Computed values

When tetragonal NbTiMoCo in P4mm is calculated with DFT (r2SCAN) (remark: doubtful: it includes the strain energy of another functional's geometry), the enthalpy of formation is -0.10 eV/atom.
When triclinic C₁₀H₆Se₂ in P1̄ is calculated with r2SCAN+D3(BJ), the average volume per atom is 11.6 Å^3/atom. Measurements on C10H6Se2 (P-1) find a volume of 12.25 Å³/atom (298 K, diffraction).
We ran DFT (LDA) on HfZrMn4 in F-43m (spins parallel) and found that its DOS within ~0.2 eV of EF is 1.238 states/eV per atom, its electron spin polarization in an energy window around EF is 22.88 % and its maximum site-projected spin moment is 0.564 μ_B.
We ran rVV10 on monoclinic C₂H₈CdN₂O₄Te₂ in P2₁/c (pressure: 8 GPa) and found that its average volume per atom is 10.9 Å^3/atom.
We ran DFT-PBEsol on hexagonal PuH₃ in P6₃/mmc and found that its net magnetic moment μ is 1.24 μ_B/atom.
When tetragonal Y₄Rh₃Pt in P4/mmm (under biaxial strain of +2% in the (110) plane) is calculated with PET-MAD-S 1.6 (machine-learned potential), the E(ε) − E(0) is 7.566 meV per atom and the avg. in-plane stress (+ = tension) is 3.001 GPa.
We ran DFT-PBEsol on orthorhombic TaWCo₃Ni₃ in Amm2 and found that its bulk modulus B0 is 279 GPa.
We ran SevenNet-0 (machine-learned potential) on orthorhombic Hf₃VCo₂Ge₃ in Amm2 and found that its Hill shear modulus is 42.40 GPa, its modulus of elasticity (Hill average) is 117.1 GPa, its ν (Hill average) is 0.381, its aggregate compressional wave velocity VP is 4.518 km/s, its S-wave velocity of the polycrystalline material is 1.980 km/s and its elastic Debye temperature θD is 265.6 K.
We ran HISS on monoclinic C₄H₉NO₄Se in Pc (pressure: 4 GPa) and found that its calculated E_gap is 5.51 eV.
When hexagonal RbICl₂ in P6₃/mmc is calculated with DFT (r2SCAN), the directionally averaged hole effective mass (harmonic mean) is 2.233 m_e.
We ran DFT (r2SCAN) on Mg4PtPdGe2 in P-6m2 and found that its average volume per atom is 17.6 Å^3/atom.
We ran DFT (r2SCAN) on tetragonal La₂Zn₅Al₃ in P4̄m2 (pressure: 1.5 GPa) and found that its average volume per atom is 19.5 Å^3/atom.
We ran DFT (r2SCAN) on triclinic CuS₂C₂O₆Cl₆ in P1̄ and found that its DOS within ~0.4 eV of EF is 0.246 states/eV per atom.
We ran r2SCAN+rVV10 on TiPt3S8 in C2/m and found that its enthalpy of formation is -0.75 eV/atom.
We ran DFT-PBEsol on L21 Ni₂MnIn and found that its DOS within ~0.2 eV of EF is 0.667 states/eV per atom, its average Fermi velocity is 4.599 10⁵ m/s, its electron spin polarization in an energy window around EF is -32.78 % and its maximum site-projected spin moment is 3.419 μ_B. As measured, it has an ordered moment of 3.7 μB (for Mn, 15 K, XMCD).
We ran hybrid DFT (HSE06) on orthorhombic SrCuO₂ (uniaxially strained by +1% along [010]) and found that its maximum site-projected spin moment is 0.716 μ_B, its E(ε) − E(0) is 0.537 meV per atom and its uniaxial normal stress (compression negative) is 1.246 GPa.
We ran mBEEF on orthorhombic KAsSe₃ in Immm and found that its electron effective mass m* is 0.50 m_e.
We ran DFT-PBEsol on hexagonal Mn₂Fe₃Ge in P6₃/mmc and found that its net magnetic moment μ is 1.75 μ_B/atom.
When triclinic C₆H₈Al₂O₄ in P1̄ (pressure: 1.5 GPa) is calculated with rVV10, the longest Al–X distance (X = first-shell neighbor) is 1.944 angstrom and the volumetric strain is -6.525 %.
When orthorhombic AlBN₂ in Aem2 is calculated with HSEsol, the calculated E_gap is 3.38 eV.
We ran r2SCAN+rVV10 on monoclinic Ge₂ZnO₂Cl₂ in C2/m and found that its average volume per atom is 17.3 Å^3/atom.
When triclinic InAl₄AsPSb₃ in P1 (P1-ordered, unlike-pair fraction 80%) is calculated with DFT-PBEsol, the enthalpy of formation is -0.21 eV/atom.
When tetragonal Co₄ZnAl₃ in P4/mmm is calculated with PET-OMat-S (machine-learned potential), the enthalpy of formation is -0.46 eV/atom.
We ran DFT (r2SCAN) on monoclinic Ba₂GeO₄ in P2₁/c (same cell size and shape as Sr₂GeO₄) (remark: doubtful) and found that its directionally averaged hole effective mass (harmonic mean) is 1.937 m_e.
We ran DFT (r2SCAN) on monoclinic Rb₄ZnCdSiSn in Cm and found that its enthalpy of formation is -0.16 eV/atom.
When cubic Laves phase LaIr₂ is calculated with CHGNet 0.3.0 (machine-learned potential), the bulk modulus B0 is 165 GPa.
When orthorhombic VCoGe in Pnma (under biaxial strain of +2% in the (100) plane) is calculated with MS2, the DOS within ~0.4 eV of EF is 0.811 states/eV per atom.
We ran HSE06+BSE on rhombohedral COTe in R3m (pressure: 0.5 GPa) and found that its binding energy of the lowest Q = 0 exciton is 2.369 eV and its energy of the first bright exciton is 3.228 eV.
When trigonal Ba₆IrO in P3̄1m is calculated with r2SCAN+rVV10, the average volume per atom is 46.7 Å^3/atom.
When monoclinic TiSn₂NbSe₃S₅ in Pm is calculated with rev-vdW-DF2, the enthalpy of formation is -0.76 eV/atom.
We ran DFT-PBEsol on cubic CaPbSn₂O₆ in Fm3̄m and found that its relative energy vs. the Pmm2 polymorph is 27.90 meV per atom.
When monoclinic Ti₁₀TaNb in C2/m (under biaxial strain of +3.6% in the (001) plane) is calculated with DFT (r2SCAN), the DOS within ~0.4 eV of EF is 1.566 states/eV per atom, the E(ε) − E(0) is 7.824 meV per atom and the avg. in-plane stress (+ = tension) is 2.186 GPa.